First-principles data

When the (110) face of BeSnSb2 (I-42d, #122) (film thickness 6.4 Å) is calculated with v2-sregTM, the work function is 4.80 eV.
When LaAu6 (C2/c, #15) is calculated with DFT-PBEsol, the E_form is -0.44 eV/atom.
We ran r2SCAN+D3(BJ) on Au_Sc in wolframite-type ScNbO4 (P2/c, #13) (1-in-4 replacement) and found that its energy of substitution is 11.40 eV.
Experimentally, In0.5Ga0.5N (alloy, wurtzite, P63mc) has a band gap of 1.75 eV (film, 295 K, optical absorption). We ran DFT-r2SCAN on Ge_In (site 2 of 3) in InGaN2 (Amm2, #38) (1-in-8 replacement) and found that its calculated maximum gap around the Fermi energy is 0.691 eV and its calculated energy separation between the highest filled and lowest empty states is 0.000 eV.
When the (10-10) face of Ti3MoAl2 (P-3m1, #164) (film thickness 11.6 Å) is calculated with DFT-PBEsol, the work function is 3.99 eV.
When Mo2VS3Se3 (Cm, #8) is calculated with r2SCAN+D3(BJ), the mean interlayer spacing ⟨d⟩ is 6.208 Å.
When Hf2NbGa (P4/mmm) is calculated with DFT-r2SCAN, the E_form is -0.27 eV/atom.
When a neutral Ge vacancy in Ca2RhGeSn (C2/m) (30-atom cell) is calculated with DFT-r2SCAN, the average outward displacement of the defect's nearest neighbors is 0.336 Å and the largest host-atom relaxation distance is 0.461 Å.
We ran SCAN+rVV10 on Sb substituting for Se (site 3 of 5) in Cd3Hg2Se5 (Cm) (1 in 15) (remark: doubtful: it includes the strain energy of another functional's geometry) and found that its energy of substitution is 2.02 eV.
When Na_Ba in Ba3W2O9 (R-3c, #167) (1-in-6 replacement) is calculated with DFT-HSE06 (remark: doubtful: the result may have an error that comes from the set-up or the analysis), the avg. dopant–NN distance (12 neighbors) is 2.981 Å.
We ran HSEsol+SOC on a (001)-oriented slab of HfNb6Mo2 (thickness: approx. 9 Å, indexing: ordered cell) and found that its work function is 3.63 eV.
When a neutral Te-on-Se antisite in a sheet of Sb2SeTe2 (20-atom cell) is calculated with DFT-HSE06, the calculated maximum gap around the Fermi energy is 0.985 eV and the calculated energy separation between the highest filled and lowest empty states is 0.985 eV.
When the (001) face of MnGaSn (I4/mmm, #139) (film thickness 6.1 Å) is calculated with PBEsol+SOC, the calculated band gap E_g is 0.00 eV.
We ran HSE06@PBE on a two-dimensional crystal of W2MoS6 (Cm, #8) (N = 2 layers) (remark: doubtful) and found that its conduction band minimum below the vacuum level is 3.75 eV.
When Fe_Sn in CsRbSnI6 (F-43m, #216) (1-in-4 replacement) is calculated with PBEsol+U (remark: doubtful: the moment doesn't fit the electron count, so bands are partly filled on this k-mesh), the total magnetic moment per cell is 5.497 μB and the largest local magnetic moment (spin contribution) is 3.882 μB.
When the (10-10) face of AuAg5 (P-62m, #189) (film thickness 12.9 Å) is calculated with DFT-r2SCAN, the ⟨d_NN⟩ is 2.830 Å, the vertical distance between the film's topmost and bottommost nuclei is 11.38 Å and the shortest interatomic distance d_min is 2.800 Å.
When the (100) face of AlZrTaO6 (P42nm, #102) (film thickness 9.3 Å) is calculated with DFT-HSE06, the ⟨d_NN⟩ is 1.888 Å, the vertical distance between the film's topmost and bottommost nuclei is 9.139 Å and the shortest interatomic distance d_min is 1.794 Å.
When the (11-20) surface of TlCdCrCl6 (P312) (6.5 Å film) is calculated with DFT-r2SCAN, the largest local magnetic moment (spin contribution) is 2.724 μB.
We ran HISS on the (100) surface of K3OBr (P4/mbm) (7.3 Å film) and found that its conduction band minimum below the vacuum level is 0.80 eV.
We ran DFT-HSE06 on the (110) face of CoNi2Sn4 (C2/m, #12) (film thickness 3.8 Å) and found that its calculated band gap E_g is 0.00 eV.
When Sn_Al in InAlPAs (I212121, #24) (1-in-8 replacement) is calculated with MACE-MPA-0 (machine-learned potential), the energy of substitution is 1.31 eV.
When the (110) face of Hg2SSe (I-42d, #122) (film thickness 8.5 Å) is calculated with DFT-r2SCAN, the conduction band minimum below the vacuum level is 4.74 eV.
We ran DFT-HSE06 on a (100) film of YbAu2Si2 (about 11 Å thick) and found that its density of states within about 0.2 eV of the Fermi energy is 0.342 states/eV per atom.
We ran DFT-r2SCAN on the (110) face of Ca3SnSe4 (P4/mmm, #123) (film thickness 8.8 Å) and found that its conduction band minimum below the vacuum level is 2.99 eV.
We ran DFT-PBEsol on YHfP2 (R-3m) and found that its elastic modulus C13 is 86.29 GPa, its elastic modulus C33 is 191.6 GPa, its elastic modulus C44 is 105.6 GPa, its polycrystalline Poisson's ratio ν (Hill average) is 0.239, its polycrystalline longitudinal elastic wave velocity v_l is 5.623 km s⁻¹ and its isotropic aggregate V_S is 3.292 km s⁻¹.
When the (010) surface of IrNi5 (Amm2) (7.6 Å film) is calculated with DFT (LDA), the net magnetization is 0.59 Bohr magnetons per atom.
We ran HSE06+D3 on BSe (P-3m1, #164) and found that its volume per atom is 16.6 A^3/atom.
When K2Li3Br5 (C2/m, #12) is calculated with DFT-PBEsol, the E_form is -1.73 eV/atom.
We ran DFT-r2SCAN on InAl3P2Sb2 (C2) and found that its direction-averaged hole mass m_h (harmonic mean) is 0.266 m0, its isotropic shear modulus μ (Hill approximation) is 37.49 GPa, its Hill-averaged Young's modulus is 94.78 GPa, its polycrystalline Poisson's ratio ν (Hill average) is 0.264, its empirical-model Hv is 5.661 GPa and its polycrystalline longitudinal elastic wave velocity v_l is 5.383 km s⁻¹.
When the (110) face of HfTiSi4 (Pmma, #51) (film thickness 7.6 Å) is calculated with PET-OMat-S (machine-learned potential), the surface formation energy is 1.56 J/m².
We ran DFT-PBEsol on the (10-11) face of PtCu6 (R-3m, #166) (film thickness 3.5 Å) and found that its work function is 4.63 eV.
When Vac_P[0] in BeGePAs (I212121, #24) (64-atom supercell, referenced to the pure elements) is calculated with DFT (LDA) (remark: doubtful: it includes the strain energy of another functional's geometry), the ΔE_f is 2.80 eV.